First-principles data

We ran HSE06@PBE on the CuPt-type InAlP2 (11-20) surface (10.1 Å thick film) and found that its electron affinity is 4.08 eV. When the ScAlN2 (11-20) surface in #156 (6.7 Å thick film) is calculated with DFT (PBE), the electron affinity is 1.80 eV. When the titanium orthosilicate (010) surface in #65 (12.5 Å thick film) is calculated with DFT (PBE), the electron affinity is 6.50 eV. We ran r2SCAN meta-GGA on a (11-20) film of HfSiC2 (with a thickness of about 10 Å, orientation given in the ordered crystal's own axes) and found that its electron affinity is 2.77 eV. We ran r²SCAN+D3(BJ) on the rock-salt cesium chloride (001) surface in #225 (6.9 Å thick film) and found that its electron affinity is 0.62 eV. When the BSbO4 (110) surface in #141 (4.4 Å thick film) is calculated with HSE06@PBE, the electron affinity is 6.15 eV. We ran r²SCAN+D3(BJ) on a sheet of 1T-tin diselenide in #164 (thickness of 2 layers) and found that its electron affinity is 5.28 eV. Experiment gives SnSe2 (P-3m1) an electron affinity of 5.18 eV (n-type). We ran DFT-LDA on a sheet of GeCrTe3 in R-3 (1 layer) and found that its electron affinity is 4.86 eV. When the SnSi2C3 (100) surface in #44 (8.1 Å thick film) is calculated with DFT (PBE), the electron affinity is 4.85 eV. We ran DFT (PBEsol) on the sodium sulfide (010) surface in #62 (8.6 Å thick film) and found that its electron affinity is 2.11 eV. We ran PBE0@PBE on a sheet of Zr2SnPtS8 in #12 (1 monolayer) and found that its electron affinity is 4.81 eV. We ran r2SCAN meta-GGA on a (100) film of yttrium oxide (~11 Å thick, outermost O replaced by Se) and found that its electron affinity is 3.20 eV. We ran HSE06@PBE on Sb_S (3-fold site) in a sheet of bismuth sulfide (1 of 18 replaced) (remark: doubtful) and found that its electron affinity is 4.77 eV. When the orthorhombic perovskite strontium zirconate (100) surface in #62 (5.8 Å thick film) is calculated with PW91, the electron affinity is 1.03 eV. We ran revPBE on the beta-AlGaO3 (100) surface (15.7 Å thick film) and found that its electron affinity is 4.16 eV. When the vacancy-ordered double perovskite rubidium hexachlorotitanate (111) surface (17.1 Å thick film) is calculated with DFT (PBEsol), the electron affinity is 4.46 eV. When a sheet of indium monoselenide in #160 (1 monolayer) is calculated with PBEsol+D3(BJ), the electron affinity is 4.25 eV. In experiments on InSe (layered, R3m), the electron affinity is 4.45 eV (few layers). We ran HSE06 hybrid DFT on the baddeleyite titanium dioxide (001) surface (9.9 Å thick film) (remark: doubtful: the cells may differ in a second way, such as a distortion that only some of them made, so their differences needn't come from the stated change) and found that its electron affinity is 4.27 eV. In the lab, TiO2 (phase not stated) shows an electron affinity of 3.9 eV. We ran WC on the Pb2SSe (110) surface in #123 (6.0 Å thick film) and found that its electron affinity is 3.08 eV. We ran HSEsol on the In2AlSb2As (11-20) surface in #156 (6.6 Å thick film) and found that its electron affinity is 4.57 eV. When the HfSnO4 (010) surface in #11 (3.5 Å thick film) is calculated with DFT (PBE), the electron affinity is 4.98 eV. When a (010) film of Cd2SnO4 (about 10 Å thick) is calculated with DFT (PBE), the electron affinity is 5.23 eV. We ran DFT-LDA on a sheet of Sc2Ge2S5 in #164 (thickness of 2 layers) and found that its electron affinity is 5.27 eV. When a (110) film of TiSnS4 (about 8 Å thick (on the ordered crystal's own axes), with Te for the outermost S) is calculated with DFT-LDA, the electron affinity is 5.66 eV.